Simulation summary

α-cristobalite silica (001) surface (space group P41212), 7.0 Å slab; Vashishta (force field); surface energy 0.3 J/m2; vs observed: SiO2 (phase not stated): mean surface energy 0.307 J/m² (silica)
Ge2PBr (space group Pmn21), sheet, 2 layers; DFT (LDA); electron affinity 4.5 eV
ordered In0.75Ga0.25Te (space group I422); PET-MAD-S 1.6 (machine-learned potential); highest zone-centre vibration of the computed cell 184.3 cm⁻¹
cubic Laves phase SrIr2, substitutional copper on the iridium site, on 1 of 16 sublattice sites; DFT-PBE; substitution energy -0.1 eV
Mg2AsI (space group P3m1), (11-20) surface, 6.2 Å film; HSE06@PBE; theoretical band gap 1.5 eV
Al (aluminum), (0001) film, ~12 Å thick, outermost Al replaced by Co; DFT (r2SCAN) (remark: doubtful); work function 4.5 eV
Mg2CdZn3O6 (space group Cm), neutral cadmium antisite on the magnesium site (site 1 of 2), 24-atom simulation cell, with respect to the elemental phases; DFT (r2SCAN) (remark: doubtful: it includes the strain energy of another functional's geometry); formation energy 3.5 eV
polar orthorhombic zirconia (100) surface, 10.6 Å slab; HSE06@PBE; ionization energy 8.3 eV
C49 hafnium disilicide, substitutional germanium on the silicon site (next to 4 Hf and 4 Si), x_Ge = 5%; DFT (LDA); density of states within about 0.4 eV of the Fermi level 0.251 states/eV per atom
β-Si3N4 (space group P63/m); PBE+D3; theoretical widest gap near the Fermi level 4.280 eV; theoretical gap between filled and empty levels 4.280 eV; vs observed: Si3N4 (amorphous): band gap 5.0 eV (approximate value)
Ti2CSi (space group Pmc21), (010) surface, 9.4 Å film; DFT-PBEsol; work function 4.3 eV
SrIn2P2 (space group P63/mmc); DFT-PBEsol; lattice constant a 4.093 Å; lattice constant c 17.74 Å; density 4.893 g/cm³; mean distance to the nearest neighbour 2.705 Å; shortest distance between two atoms 2.620 Å; vs observed: a = 4.095, c = 17.812 Å (hexagonal layered, single crystal, quoted from earlier crystal growth work)
ordered GaTe0.5Se0.5 (space group P63mc), substitutional sulfur on the selenium site, on 1 of 8 sublattice sites; HSE06@PBE; theoretical widest gap near the Fermi level 1.102 eV; theoretical gap between filled and empty levels 1.102 eV; vs observed: GaTe0.5Se0.5 (alloy, monoclinic, C2/m): band gap 1.8 eV (nanostructure, photoluminescence)
ThGeO4 (thorium germanate) (space group I41/a), (001) surface, 5.7 Å slab; DFT (LDA) (remark: doubtful: it includes the strain energy of another functional's geometry); surface energy 1.2 J/m2
Ti2CSn MAX phase, neutral interstitial titanium, supercell of 32 atoms; DFT-PBE; density of states within about 0.4 eV of the Fermi level 0.553 states/eV per atom
TiCrP (space group P-62m), substitutional copper on the chromium site, on 1 of 9 sublattice sites; DFT (r2SCAN); density of states within about 0.4 eV of the Fermi level 0.509 states/eV per atom
ScInAl2N4 (11-20) surface (space group P3m1), 6.6 Å slab; DFT (r2SCAN); electron affinity 3.1 eV
PdGe, (001) film, about 10 Å thick, with Al for the outermost Ge; DFT-PBE (remark: doubtful); density of states within about 0.2 eV of the Fermi level 0.287 states/eV per atom
GaSe (gallium selenide) (space group P63/mmc), (10-10) surface, 9.9 Å slab; DFT-PBE; mean distance to the nearest neighbour 2.696 Å; distance between the film's outermost nuclei 8.696 Å; shortest distance between two atoms 2.659 Å
CoNi3GeSi3 (space group Imm2); DFT-PBEsol; volume 12 Å³/atom
pyrargyrite silver thioantimonite, substitutional silicon on the antimony site, on 1 of 4 sublattice sites; DFT-PBE; substitution energy 0.3 eV
CaMg2Bi2, (11-20) film, about 10 Å thick, with As for the outermost Bi; hybrid DFT (HSE06); theoretical band gap 1.1 eV
Si4C3Ge (space group I-42m), B substituting for C (site 1 of 2), 1 in 12; DFT-PBE (remark: doubtful); substitution energy 0.4 eV
Sn3GeSi2N8 (space group Imm2); PBE+D3; theoretical widest gap near the Fermi level 0.854 eV; theoretical gap between filled and empty levels 0.854 eV